Q: What does HISS give for Cs2MoCl5 in P4/mmm (remark: not the ground state; doubtful)?
A: The effective mass of electrons is 0.48 mₑ.

Task: estimate the r2SCAN+SOC result for Rb3TlCl4 in I4/mmm.
Answer: E_f -1.94 eV/atom

Q: What does DFT-r2SCAN give for Ta2Ni3Rh in R-3m (remark: doubtful: the average over energy may be far from the value at the Fermi level itself, and can even change the other way)?
A: The density of states within about 0.2 eV of the Fermi energy is 1.127 states/eV per atom.

Task: estimate the r2SCAN+D3(BJ) result for AgAlS2 in P3m1 (+1% biaxial strain in (10-10), no Poisson relaxation).
Answer: energy relative to the unstrained structure 2.443 meV per atom and mean biaxial stress (tension positive) 2.109 GPa

Task: estimate the optB88-vdW result for TiNbCN in P21/m (remark: doubtful: it includes the strain energy of another functional's geometry).
Answer: E_f -1.36 eV/atom

Q: What does DFT-r2SCAN give for VAu7 in Fm-3m (in the VRh7 lattice) (remark: without LO-TO splitting)?
A: The highest-frequency Γ mode without LO–TO splitting is 304 1/cm.

Task: estimate the DFT-PBEsol result for Mg3Hg2Te5 in R3m (at 2 GPa).
Answer: mean atomic volume 32.2 Å^3/atom

Task: estimate the DFT-r2SCAN result for Eu2Rh4AsP3 in Amm2.
Answer: spin polarization ratio near the Fermi energy 27.49 %, G_VRH 66.10 GPa, VRH-averaged elastic modulus E 169.3 GPa, largest local magnetic moment (spin contribution) 6.725 Bohr magnetons, Poisson's ratio from the Hill-averaged bulk and shear moduli 0.281 and longitudinal sound velocity v_l (polycrystalline) 4.941 km/s

Q: What does PET-OMat-S (machine-learned potential) give for La2O2Se in P-3m1 (under 2 GPa)?
A: The mean κ_lat (T = 300 K) is 9.198 W/(m K), the lattice thermal conductivity κ_⊥ (normal to c) at 300 K is 9.843 W/(m K), the c-axis κ_lat at 300 K is 7.907 W/(m K) and the Tr(κ_L)/3 at 300 K with zero isotopic mass variance is 9.372 W/(m K).

Q: What does DFT-PBEsol give for Zr2InS in R3m?
A: The ⟨ρλ⟩ (orientational average) is 16.88 10⁻¹⁶ Ω m², the resistivity–mean free path product in the basal plane is 13.24 10⁻¹⁶ Ω m², the out-of-plane (c-axis) ρλ product is 37.50 10⁻¹⁶ Ω m², the Poisson's ratio from the Hill-averaged bulk and shear moduli is 0.288, the longitudinal sound velocity v_l (polycrystalline) is 5.213 km/s and the polycrystalline transverse sound velocity is 2.843 km/s.

Task: estimate the DFT-r2SCAN result for MoGe2 in P6222.
Answer: lowest zone-center optical phonon frequency (negative if imaginary) 126.8 1/cm

Task: estimate the SOGGA11 result for MoNb6In in Pm-3 (remark: doubtful).
Answer: density of states within about 0.2 eV of the Fermi energy 0.772 states/eV per atom

Task: estimate the vdW-DF3-opt2 result for NbAs in I41md (+2% biaxial strain in (110), no Poisson relaxation).
Answer: lowest zone-center optical phonon frequency (negative if imaginary) 139.3 1/cm

Q: What does DFT-PBEsol give for Ge5Si in P21?
A: The harmonic mean of the directional hole effective masses is 0.232 mₑ, the G_VRH is 49.19 GPa, the VRH-averaged elastic modulus E is 117.2 GPa, the Poisson's ratio from the Hill-averaged bulk and shear moduli is 0.191 and the empirically predicted hardness H_V is 7.427 GPa.

Q: What does PET-OMAD-S (machine-learned potential) give for In4PSb3 in Amm2?
A: The G_VRH is 20.54 GPa, the VRH-averaged elastic modulus E is 53.80 GPa, the Poisson's ratio from the Hill-averaged bulk and shear moduli is 0.310, the empirically predicted hardness H_V is 3.101 GPa, the longitudinal sound velocity v_l (polycrystalline) is 3.671 km/s and the polycrystalline transverse sound velocity is 1.927 km/s.

Q: What does vdW-DF-cx give for Pd2Si in I4/mmm?
A: The density of states within about 0.4 eV of the Fermi energy is 0.461 states/eV per atom.

Task: estimate the DFT-PBEsol result for beta-cristobalite SiO2 in I-42d (uniaxially strained by -1% along [110]).
Answer: energy relative to the unstrained structure 0.401 meV per atom and σ_uniaxial (tensile > 0) -0.460 GPa

Q: What does DFT-PBEsol give for Cu2HgGeS2Te2 in Fmm2?
A: The lowest zone-center optical phonon frequency (negative if imaginary) is 26.30 1/cm.

Task: estimate the DFT-HSE06 result for SiGe3C4 in Pm.
Answer: E_f 0.94 eV/atom

Q: What does DFT-PBEsol give for ScCuSe2 in P-421m?
A: The effective mass of electrons is 0.41 mₑ.

Task: estimate the DFT-PBEsol result for Bi2Se3 in P21/m (ε_biax = -3% in the (100) plane) (remark: without LO-TO splitting).
Answer: highest-frequency Γ mode without LO–TO splitting 179 1/cm
In experiments on unstrained Bi2Se3 (R-3m), the highest zone-centre phonon is 174.5 cm⁻¹ (single crystal, Raman scattering).

Q: What does DFT-PBEsol give for Mn3CoB2 in Fmm2?
A: The B_0 is 313 GPa.

Q: What does DFT-HSE06 give for Cu2SbTe in Amm2?
A: The E_f is 0.00 eV/atom.

Q: What does WC give for InBi in P4/nmm (sheared by +1.5% between the [100] and [001] axes)?
A: The density of states within about 0.2 eV of the Fermi energy is 0.274 states/eV per atom and the average band velocity magnitude at E_F is 6.533 10⁵ m/s.